Simulation summary

[r2SCAN] strontium orthogermanate (P2₁/c): lattice parameter a = 5.854 angstrom, unit cell dimension b = 7.234 angstrom, unit-cell parameter c = 11.11 angstrom, theoretical density = 4.939 g/cc, mean nearest-neighbour (NN) spacing = 1.959 angstrom, interaxial angle β in the conventional cell = 116.9 degrees
[PBEsol] CoPd₅Ni₆ (Pmm2): lattice parameter a = 2.618 angstrom, unit cell dimension b = 4.204 angstrom, unit-cell parameter c = 13.45 angstrom, theoretical density = 10.58 g/cc, mean nearest-neighbour (NN) spacing = 2.502 angstrom
[HSE06] K₅PdAgO₂ (P4/mmm): lattice parameter a = 5.351 angstrom, unit-cell parameter c = 9.292 angstrom, theoretical density = 2.757 g/cc, mean nearest-neighbour (NN) spacing = 2.586 angstrom, distance from oxygen to the closest atom in its first coordination shell = 2.063 angstrom, distance from O to its farthest first-shell neighbor = 2.063 angstrom
[PBEsol] Mn₂Fe₃Sn₃ (Pmmm): lattice parameter a = 3.778 angstrom, unit cell dimension b = 3.894 angstrom, unit-cell parameter c = 7.978 angstrom, theoretical density = 8.963 g/cc, mean nearest-neighbour (NN) spacing = 2.640 angstrom
[HSE06] 27H-silicon carbide (P3m1), ε_biax = -0.5% in the (0001) plane: lattice parameter a = 3.058 angstrom, unit-cell parameter c = 67.93 angstrom, theoretical density = 3.268 g/cc, mean nearest-neighbour (NN) spacing = 1.875 angstrom, distance from carbon to the closest atom in its first coordination shell = 1.873 angstrom, distance from C to its farthest first-shell neighbor = 1.889 angstrom [measured: unstrained SiC (27H, P3m1): a = 3.079, c = 67.996 Å; unstrained SiC (hexagonal, P63mc): density 3.2 g/cm³ (300 K)]
[r2SCAN] TiCoCu (I4mm): lattice parameter a = 3.067 angstrom, unit-cell parameter c = 8.132 angstrom, theoretical density = 7.395 g/cc, mean nearest-neighbour (NN) spacing = 2.527 angstrom, distance from copper to the closest atom in its first coordination shell = 2.556 angstrom, distance from Cu to its farthest first-shell neighbor = 2.714 angstrom
[PBEsol] DyNiAl₂ (Cmcm): lattice parameter a = 4.030 angstrom, unit cell dimension b = 9.993 angstrom, unit-cell parameter c = 6.879 angstrom, theoretical density = 6.598 g/cc, mean nearest-neighbour (NN) spacing = 2.522 angstrom
[r2SCAN] Nb₃NiO₈ (Cm): lattice parameter a = 12.33 angstrom, unit cell dimension b = 3.963 angstrom, unit-cell parameter c = 6.709 angstrom, theoretical density = 4.925 g/cc, mean nearest-neighbour (NN) spacing = 1.915 angstrom, interaxial angle β in the conventional cell = 106.8 degrees
[r2SCAN] Rh₇Al (Fm-3m): lattice parameter a = 7.596 angstrom, theoretical density = 11.33 g/cc, mean nearest-neighbour (NN) spacing = 2.686 angstrom, distance from rhodium to the closest atom in its first coordination shell = 2.686 angstrom, distance from Rh to its farthest first-shell neighbor = 2.686 angstrom
[PBEsol] Hf5Os4Co (P4/mmm), -1.5% biaxial strain in the (001) plane: lattice parameter a = 3.169 angstrom, unit-cell parameter c = 16.08 angstrom, theoretical density = 17.61 g/cc, mean nearest-neighbour (NN) spacing = 2.750 angstrom, distance from cobalt to the closest atom in its first coordination shell = 2.709 angstrom, distance from Co to its farthest first-shell neighbor = 2.709 angstrom
[r2SCAN] ZrNbSiGe (Pmmm): lattice parameter a = 3.763 angstrom, unit cell dimension b = 3.824 angstrom, unit-cell parameter c = 4.853 angstrom, theoretical density = 6.773 g/cc, mean nearest-neighbour (NN) spacing = 2.682 angstrom, distance from silicon to the closest atom in its first coordination shell = 2.682 angstrom
[HSE06] CaInVF₆ (P312), +1% strain applied along the [0001] axis: lattice parameter a = 5.730 angstrom, unit-cell parameter c = 5.847 angstrom, theoretical density = 3.194 g/cc, mean nearest-neighbour (NN) spacing = 2.086 angstrom, distance from vanadium to the closest atom in its first coordination shell = 1.954 angstrom, distance from V to its farthest first-shell neighbor = 1.954 angstrom
[PBEsol] Mn₂Ir₄GaAl (P4/mmm): lattice parameter a = 4.243 angstrom, unit-cell parameter c = 6.005 angstrom, theoretical density = 14.98 g/cc, mean nearest-neighbour (NN) spacing = 2.595 angstrom
[r2SCAN] V₂Cu (Fmmm), ε_biax = +0.8% in the (001) plane: lattice parameter a = 3.196 angstrom, unit cell dimension b = 3.872 angstrom, unit-cell parameter c = 12.37 angstrom, theoretical density = 7.177 g/cc, mean nearest-neighbour (NN) spacing = 2.510 angstrom, distance from vanadium to the closest atom in its first coordination shell = 2.510 angstrom
[r2SCAN] Ni₂In (Cmcm), +3% strain applied along the [100] axis: lattice parameter a = 3.676 angstrom, unit cell dimension b = 11.43 angstrom, unit-cell parameter c = 3.883 angstrom, theoretical density = 9.455 g/cc, mean nearest-neighbour (NN) spacing = 2.565 angstrom, distance from nickel to the closest atom in its first coordination shell = 2.558 angstrom
[r2SCAN] Ge₇C (Pmm2), ε_biax = +1% in the (010) plane: lattice parameter a = 3.853 angstrom, unit cell dimension b = 7.645 angstrom, unit-cell parameter c = 5.451 angstrom, theoretical density = 5.381 g/cc, mean nearest-neighbour (NN) spacing = 2.242 angstrom, distance from germanium to the closest atom in its first coordination shell = 2.030 angstrom
[r2SCAN] beta-MoB (Cmcm), -0.5% biaxial strain in the (100) plane: lattice parameter a = 3.157 angstrom, unit cell dimension b = 8.453 angstrom, unit-cell parameter c = 3.068 angstrom, theoretical density = 8.660 g/cc, mean nearest-neighbour (NN) spacing = 2.077 angstrom, distance from boron to the closest atom in its first coordination shell = 1.839 angstrom [measured: MoB (Cmcm): a = 3.142, b = 8.496, c = 3.072 Å (on the paper's own axes); unstrained MoB (β, Cmcm): density 8.4 g/cm³]
[HSE06+D3] ordered In₀.₅Ga₀.₅Se (P3m1): lattice parameter a = 3.885 angstrom, unit-cell parameter c = 16.77 angstrom, theoretical density = 5.188 g/cc, mean nearest-neighbour (NN) spacing = 2.553 angstrom
[r2SCAN] ScGeNO₂ (Imma): lattice parameter a = 5.203 angstrom, unit cell dimension b = 7.365 angstrom, unit-cell parameter c = 5.246 angstrom, theoretical density = 5.405 g/cc, mean nearest-neighbour (NN) spacing = 1.955 angstrom
[r2SCAN] Ga₂Al₂As₃Sb (P3m1): lattice parameter a = 4.083 angstrom, unit-cell parameter c = 13.46 angstrom, theoretical density = 4.615 g/cc, mean nearest-neighbour (NN) spacing = 2.484 angstrom
[r2SCAN] TiCo2Sn (P4/mmm), +1% biaxial strain in the (001) plane: lattice parameter a = 3.128 angstrom, unit-cell parameter c = 5.899 angstrom, theoretical density = 8.181 g/cc, mean nearest-neighbour (NN) spacing = 2.629 angstrom, distance from titanium to the closest atom in its first coordination shell = 2.598 angstrom, distance from Ti to its farthest first-shell neighbor = 2.598 angstrom [measured: unstrained TiCo2Sn (AlCu2Mn type, Fm-3m): density 8.49 g/cm³ (X-ray density)]
[r2SCAN] Ti₃Pd₂PtGe₂Si (Amm2), +2% strain applied along the [001] axis: lattice parameter a = 3.672 angstrom, unit cell dimension b = 11.32 angstrom, unit-cell parameter c = 6.654 angstrom, theoretical density = 8.705 g/cc, mean nearest-neighbour (NN) spacing = 2.552 angstrom, distance from palladium to the closest atom in its first coordination shell = 2.480 angstrom
[r2SCAN] Ca₄Zn₂N₂BiSb (I4/mmm): lattice parameter a = 7.109 angstrom, unit-cell parameter c = 8.096 angstrom, theoretical density = 5.275 g/cc, mean nearest-neighbour (NN) spacing = 2.460 angstrom
[PBEsol] In₂AlN₃ (Cm): lattice parameter a = 12.51 angstrom, unit cell dimension b = 3.377 angstrom, unit-cell parameter c = 8.066 angstrom, theoretical density = 6.037 g/cc, mean nearest-neighbour (NN) spacing = 1.996 angstrom, interaxial angle β in the conventional cell = 105.3 degrees